We ran HSE06 hybrid DFT on monoclinic CrPTe3 (C2/m) and found that its maximum spin magnetic moment on a single atom is 3.363 μ_B. We ran TASK on trigonal CrCdO6I (P-31c) (FM) and found that its maximum spin magnetic moment on a single atom is 3.010 μ_B. When orthorhombic MnCo2B4 (Immm) (parallel spin alignment) is calculated with rMS-RPBEl, the maximum spin magnetic moment on a single atom is 1.681 μ_B. We ran ωB97X on tetragonal Cs2CrOBr5 (I4mm) and found that its maximum spin magnetic moment on a single atom is 1.768 μ_B. When monoclinic ZrVS3Se (Pm) (+0.75% uniaxial strain parallel to [010]) is calculated with HISS (remark: doubtful: the run may have ended in a false, metastable or unconverged electronic or spin state), the maximum spin magnetic moment on a single atom is 1.718 μ_B. When rhombohedral MgVBr6 (R-3) (-1.5% biaxial strain parallel to (0001)) is calculated with HSEsol, the maximum spin magnetic moment on a single atom is 1.207 μ_B. When GdBi2O4Cl (P4/mmm) is calculated with AM05+U, the maximum spin magnetic moment on a single atom is 6.859 μ_B. We ran r2SCAN meta-GGA on VHfS4 (I-4) (spins alternating (110) planes) and found that its maximum spin magnetic moment on a single atom is 0.970 μ_B. We ran HSE06 hybrid DFT on rhombohedral Ag2MoBr6 (R-3) and found that its maximum spin magnetic moment on a single atom is 1.853 μ_B. We ran r2SCAN meta-GGA on trigonal KMoOsO6 (P312) (constrained to the KCrOsO6 lattice) (remark: doubtful: two programs disagree under PBEsol) and found that its maximum spin magnetic moment on a single atom is 2.054 μ_B. When monoclinic CrAuSe4 (P2/m) (parallel spin alignment) is calculated with DFT-LDA, the maximum spin magnetic moment on a single atom is 2.538 μ_B. When triclinic CuTaVO6 (P-1) (P-1 configuration, 33% heteroatomic pairs) is calculated with HSE06 hybrid DFT (remark: not the ground state), the maximum spin magnetic moment on a single atom is 0.755 μ_B. We ran r2SCANh on tetragonal Ta2VO6 (P42/mnm) (+1% biaxial strain parallel to (001)) (remark: not the ground state) and found that its maximum spin magnetic moment on a single atom is 2.511 μ_B and its median optical excitation energy is 6.215 eV. When monoclinic LiLa2RuO6 (P21/c) is calculated with DFT (PBEsol), the maximum spin magnetic moment on a single atom is 1.863 μ_B. In experiments on it, the ordered moment is 2.2 μB (for Ru, give or take 0.2, by neutron diffraction). We ran DFT (PBEsol) on rhombohedral SrBiFeNbO6 (R3) and found that its maximum spin magnetic moment on a single atom is 3.480 μ_B. We ran HSE06 hybrid DFT on tetragonal CrHfF6 (I4/mmm) (magnetic moments reversed on every other (001) plane) and found that its maximum spin magnetic moment on a single atom is 3.760 μ_B. When tetragonal RbMnSb (P4/nmm) (constrained to the RbMnBi lattice) is calculated with rev-vdW-DF2, the maximum spin magnetic moment on a single atom is 3.849 μ_B. In experiments on unstrained RbMnSb (P4/nmm), the ordered moment is 4.22 μB (powder, for Mn, 9.9 K, neutron diffraction). We ran r2SCAN-L on Mg4VO5 (I4/m) (spins up-up-down) and found that its maximum spin magnetic moment on a single atom is 2.570 μ_B and its energy relative to the ferromagnetically initialized solution is -40.47 meV per V atom. We ran DFT (PBEsol) on Ni2ZrSnO6 (R3) (spins alternating (0001) planes) and found that its maximum spin magnetic moment on a single atom is 1.429 μ_B and its total energy relative to the FM-initialised calculation is -69.93 meV per Ni atom. When MnTe (P42/mnm) (on the lattice of ZnTe) is calculated with TASK, the maximum spin magnetic moment on a single atom is 4.517 μ_B. When unstrained MnTe (NiAs type, P63/mmc) is measured, the ordered moment is 5 μB (for Mn). We ran r2SCAN+rVV10 on hexagonal VTe2 (P-6m2) and found that its maximum spin magnetic moment on a single atom is 1.233 μ_B. When V2MoSe6 (P-6m2) is calculated with SOGGA, the maximum spin magnetic moment on a single atom is 0.819 μ_B. When SrCo2O3 (Cmmm) (+1.12% shear strain between [001] and [010]) is calculated with HSE06 hybrid DFT (remark: doubtful), the maximum spin magnetic moment on a single atom is 0.935 μ_B. When trigonal MnSnCl6 (P312) (constrained to the MgSnCl6 lattice) is calculated with PBEsol+U+SOC, the maximum spin magnetic moment on a single atom is 4.581 μ_B and the highest atom-resolved orbital moment mL in absolute value is 0.001 μ_B. When orthorhombic OsF2I2 (Cmmm) is calculated with r2SCAN+rVV10 (remark: doubtful: the result may have an error that comes from the set-up or the analysis), the maximum spin magnetic moment on a single atom is 1.073 μ_B. When Cu2MnSiS3Se (Cm) is calculated with DFT-LDA, the maximum spin magnetic moment on a single atom is 4.105 μ_B. When orthorhombic Lu2NiO4 (Fmmm) is calculated with PBEsol+SOC, the maximum spin magnetic moment on a single atom is 1.149 μ_B and the highest atom-resolved orbital moment mL in absolute value is 0.065 μ_B. We ran HSE06 hybrid DFT on tetragonal GdCdAsO (P4/nmm) (-1.6% biaxial strain parallel to (001)) and found that its maximum spin magnetic moment on a single atom is 6.850 μ_B. When rhombohedral YCr2AlO6 (R3) (R3 configuration, 62% heteroatomic pairs) is calculated with DFT (PBEsol) (remark: not the ground state), the maximum spin magnetic moment on a single atom is 2.534 μ_B and the energy measured from that of the R3 ordering with an unlike-pair fraction of 100% is 0.384 meV per atom. When cubic Rb2MnCl6 (Fm-3m) (tetrahedral magnetic structure) is calculated with DFT-LDA, the maximum spin magnetic moment on a single atom is 2.685 μ_B and the energy relative to the ferromagnetically initialized state is -11.34 meV per Mn atom. When monoclinic Rb4RuO4 (C2/m) is calculated with HSE06 hybrid DFT, the maximum spin magnetic moment on a single atom is 1.362 μ_B. When tetragonal EuHCl (P4/nmm) (-1% uniaxial strain parallel to [110]) is calculated with r2SCAN meta-GGA, the maximum spin magnetic moment on a single atom is 6.801 μ_B, the strain energy is 0.447 meV per atom and the uniaxial stress (tension positive) is -0.776 GPa.